DFT results

AlB2-type YB2 in P6/mmm by r²SCAN -> calculated band gap 0.00 eV; vs measured: band gap = 0 eV (metallic, no gap)
YSc$_{5}$S$_{6}$(0 1 0) slab in C2/m, film thickness 5.5 Å by HISS+SOC -> calculated band gap 0.00 eV
HfTeH$_{2}$(11$\bar{2}$0) slab in R3m, film thickness 5.3 Å by HSE06 -> calculated band gap 1.49 eV
Ru$_{4}$Ir$_{4}$Ni(0 0 1) slab in I4/mmm, film thickness 5.6 Å by HSE06 -> calculated band gap 0.00 eV
In$_{2}$Ga$_{2}$AlAs$_{3}$Sb$_{2}$ in Cm by r²SCAN -> calculated band gap 0.00 eV
MgAg2Cu in I-4m2 by HSE06 -> calculated band gap 0.00 eV
L21 HfNi$_{2}$Al(1 1 0) slab, film thickness 10.6 Å by HSE12s+SOC -> calculated band gap 0.00 eV; vs measured: bulk HfNi2Al (Fm-3m): band gap = 0 eV (a metal, no gap)
Pt$_{7}$Ag$_{6}$(10$\bar{1}$1) slab in R$\bar{3}$m, film thickness 13.5 Å by HISS -> calculated band gap 0.00 eV